| formula | symmetry | case | experiment | functional | remark | result |
|---|---|---|---|---|---|---|
| AgCdGaTe3 | No. 9 | - | - | HSE06 | - | computed electronic band gap 0.83 eV |
| NaRhSe2 | R-3m | - | - | PBEsol | - | cell volume per atom 20.1 Å3/atom |
| Ba2MgWO6 | P4/mmm | P4/mmm order with 67% unlike pairs | Ba2MgWO6 (Fm-3m): volume = 13.32 Å³/atom (diffraction) | PET-OMAD-S (machine-learned potential) | - | cell volume per atom 13.4 Å3/atom |
| xenon | No. 225 | starting from the R-3m structure | - | LDA | doubtful: it includes the strain energy of another functional's geometry | total energy with respect to the face-centered cubic phase 0.08 meV atom⁻¹ |
| Ca4Cu8SiGeAs6 | No. 121 | - | - | HSE06 | - | density of states N(E) averaged over approximately EF ± 0.4 eV 0.213 states/eV per atom |
| HfIr | No. 123 | lattice parameters set to NbIr values | - | SCAN | - | computed electronic band gap 0.00 eV |
| CdAlInS2Te2 | C2 | - | - | r²SCAN | - | average electron effective mass 0.21 m_0 |
| Pb7S5Se2 | No. 12 | +3% (001) biaxial strain, out-of-plane dimension fixed | - | PET-MAD-S 1.6 (machine-learned potential) | - | E_strain 17.47 meV atom⁻¹; avg. in-plane stress (+ = tension) 3.175 GPa |
| Ba2CoCuN | No. 123 | - | - | HSE06 | - | elastic stiffness coefficient c33 242.8 GPa; elastic stiffness coefficient c44 17.76 GPa; isotropic Poisson ratio (VRH) 0.285; polycrystalline longitudinal sound velocity 4.085 km s⁻¹; transverse elastic wave velocity in the polycrystal 2.241 km s⁻¹; θD from the mean sound velocity 262.2 K |
| Nb4V4Ru4Al3Ga | No. 215 | - | - | r²SCAN | - | heat of formation -0.52 eV/atom |
| Ca2CrO3Cl | No. 129 | - | - | HSE12 | - | computed electronic band gap 4.46 eV |
| pyrochlore calcium pyrotantalate | - | ε_[111] = +0.8%, uniaxial | - | r²SCAN | - | harmonic average of the effective mass of holes over crystal directions 1.708 m_0; E_strain 0.651 meV atom⁻¹; uniaxial tensile stress (negative in compression) 2.269 GPa |
| Ni2CoSn | No. 216 | - | - | PBEsol | doubtful | magnetic moment per atom 0.23 Bohr magnetons per atom |
| YPt2Pb | P63/mmc | - | - | rMS-RPBEl | - | cell volume per atom 20.9 Å3/atom |
| Li3Y3Pd2PtSi3 | No. 9 | - | - | PBEsol | - | ρ_calc 6.651 g/cc; mean nearest-neighbour (NN) spacing 2.741 angstrom; lattice parameter a 7.814 angstrom; cell length b 13.53 angstrom; unit-cell edge length c 7.812 angstrom; angle between the a and c axes of the conventional cell 109.4 deg |
| ZnSc2SnO6 | No. 146 | - | - | HSE06 | doubtful: it includes the strain energy of another functional's geometry | heat of formation -2.66 eV/atom |
| Ba2Pd6GeAs | R-3m | - | - | PBEsol | - | density of states N(E) averaged over approximately EF ± 0.2 eV 0.413 states/eV per atom; GH 26.09 GPa; isotropic Young's modulus in the Voigt–Reuss–Hill (VRH) scheme 71.87 GPa; elastic stiffness coefficient c11 147.6 GPa; elastic stiffness coefficient c12 74.40 GPa; elastic stiffness coefficient c13 76.19 GPa |
| KTlInTiCl6 | No. 146 | +2% (11-20) biaxial strain, out-of-plane dimension fixed | - | r²SCAN | - | maximum spin magnetic moment on a single atom 0.876 μ_B; E_strain 1.349 meV atom⁻¹; avg. in-plane stress (+ = tension) 0.613 GPa |
| Ca7Bi3O2 | No. 139 | +0.8% (001) biaxial strain | - | r2SCAN+D3(BJ) | - | cell volume per atom 24.7 Å3/atom |
| Zr4Pt7Ge6 | Im-3m | - | - | PET-OMat-S (machine-learned potential) | - | incompressibility 152 GPa |
| Pd3Cu3Au2 | Cmmm | +1% biaxial strain in the (001) plane | - | PBEsol | - | density of states N(E) averaged over approximately EF ± 0.2 eV 0.462 states/eV per atom; E_strain 1.383 meV atom⁻¹; avg. in-plane stress (+ = tension) 1.418 GPa |
| SrAg2S2 | No. 141 | ε_[100] = +0.75%, uniaxial | - | HSE06 | - | computed minimum direct energy gap 3.109 eV; harmonic average of the effective mass of holes over crystal directions 0.534 m_0; E_strain 0.163 meV atom⁻¹; uniaxial tensile stress (negative in compression) 0.361 GPa |
| MgHgZnS3 | No. 156 | - | - | PBEsol | - | heat of formation -0.77 eV/atom |
| CuHg2GaSe3S | No. 9 | - | - | MACE-MPA-0 (machine-learned potential) | - | cell volume per atom 25.6 Å3/atom |